Compound; Space group; System; lab value; Functional; Result
α2-trititanium aluminide; -; (10-10) biaxial strain, ε = -1.2%; unstrained Ti3Al (P63/mmc): volume = 16.72 Å³/atom (300 K, diffraction); GGA-PBEsol; mean atomic volume 15.9 Å³/atom
La3Cu4Ge4; I-43m; -; -; SevenNet-l3i5 (machine-learned potential); "G_Hill 22.63 GPa; E_Hill 61.57 GPa; second-order elastic constant C11 117.8 GPa; second-order elastic constant C12 51.49 GPa; second-order elastic constant C44 17.45 GPa; VRH Poisson's ratio 0.360"
Sn5SSe4; C2/m; pressure: 6 GPa; -; WC; calculated bandgap energy 0.00 eV
PbAs2S4; R-3m; -; -; DD-RSH-CAM; calculated minimum direct energy gap 1.281 eV